Computed values

Ga₃LiNi₄O₁₆Rh₄ (space group P4̄m2), (001) facet, slab: large | DFT-r2SCAN | ΔE_ads(OH) at the r²SCAN level -0.08 eV | ΔE_ads(OOH) at the r²SCAN level 2.71 eV | OH adsorption energy minus OOH adsorption energy with the r2SCAN meta-GGA functional -2.8 eV
NiCu4Ge (space group P4/nmm), (101) surface | DFT-r2SCAN | work function 4.7 eV
Be₁₅Ga₂Mg₇Te₂₄ (space group P1) | HSEsol | theoretical electronic band gap Eg with SOC included 1.15 eV | mass per unit volume 4.77 g/cc | energy above the lowest-energy combination of other phases 81 meV/atom
BaLaS₂ (space group R3̄m), (101̄7) facet | DFT-r2SCAN | E_surf 0.7 J m⁻²
Sn7Ge15IrO44(AsO4) (space group P1) | r2SCANh | theoretical electronic band gap Eg with SOC included 1.67 eV | mass per unit volume 5.22 g/cc | energy above the lowest-energy combination of other phases 85 meV/atom
Zn4GeTe5 (space group Imm2), (100) surface | r2SCAN+rVV10 | E_surf 0.3 J m⁻²
BrInPb₂Te₂ (space group P2₁/m), (100) facet | r2SCAN+rVV10 | E_surf 0.2 J m⁻²
GePt₅Zn₂ (space group Pbam), hydrogen in an interstitial position | DFT-r2SCAN | Eb of one added H atom -0.76 eV | excess volume of the cell with one added H atom over the pristine cell 3.8 Å^3 | change in total cell magnetisation on addition of one hydrogen atom 0.00 Bohr magnetons
GeO₃Tl₂ (space group P2₁2₁2₁) | DFT-r2SCAN | shear modulus μ 9 GPa | Young's modulus E 21 GPa
La5Cu3GaSi4BrF (space group R-3m) | r2SCAN+rVV10 | formation energy per atom -1.2 eV per atom
Al₂CuLiSe₄ (space group I4̄), (101) facet, against: water | r2SCAN+rVV10 (remark: from the mean of two faces 0.5 eV apart; about 0.4 eV less on a face of like energy) | VBM depth below vacuum (semi-local functional) 5.61 eV | E_vac − E_CBM (semilocal DFT) 3.35 eV
Al₃BaLiN₄ (space group I4₁/a) | an estimate of Ce³⁺'s light (PBEsol ΔSCF and a learned potential's force constants, scaled to measurement) | estimated Ce³⁺ 5d→4f emission energy 2.33 eV
Pd₂SiY (space group Pnma), (201) facet | DFT-r2SCAN | work function 3.9 eV
F₇RuZn (space group Imma) | DFT-r2SCAN | atomic volume 15 A^3/atom
LiCu2PS4 (space group Pmn21) | DFT-r2SCAN | atomic volume 19 A^3/atom
CoCrMgO₄ (space group P4₁22) | DFT-HSE06 | theoretical energy gap 1.8 eV
GeS₃₆Sc₅Ta₁₈ (space group P321) | r2SCAN+rVV10 (remark: with most of the surface rearranged) | degree of elongation of the equilibrium particle shape 1 | Wulff shape flatness 1.65 | fraction of the Wulff shape covered by the predominant {hkl} family 32 % | area-weighted mean surface energy from the Wulff construction 1.28 J m⁻² | 5 nm particle formation energy -1.289 eV per atom | Wadell sphericity of the Wulff polyhedron 0.90
Be₃HgTe₄ (space group Pmn2₁) | r2SCAN+rVV10 | mass per unit volume 6.14 g/cc | energy above the lowest-energy combination of other phases 24 meV/atom | energy of cohesion 3.16 eV per atom
zircon-type O₄ScV | the study of doping limits (r2SCAN, against HSE06's band edges) | p-type doping limit above the VBM 1.45 eV | n-type doping limit below the conduction band minimum -0.21 eV
Au₂Hf₃N₆Zr₄ (space group R3̄m) | DFT-r2SCAN | mass per unit volume 11.32 g/cc | energy above the lowest-energy combination of other phases 83 meV/atom | energy of cohesion 6.78 eV per atom | Fermi-level density of states 0.28 per eV per atom
GePtY (space group Pnma) | DFT-r2SCAN | bulk modulus B0 131 GPa
Ge₆Rh₇Tm₄ (space group Im3̄m) | DFT-r2SCAN (remark: 4f levels left out) | theoretical energy gap 0.0 eV
NaGa5S8 (space group P-42m) | DFT-HSE06 | theoretical lowest direct bandgap 3.05 eV | theoretical electronic band gap Eg with SOC included 2.72 eV
Bi₂Te₃ (space group Pnma) | r2SCAN+D4 | formation energy per atom -0.2 eV per atom; vs experimental value: Bi2Te3 (rhombohedral, R-3m): formation enthalpy -18.7 kcal/mol (298 K)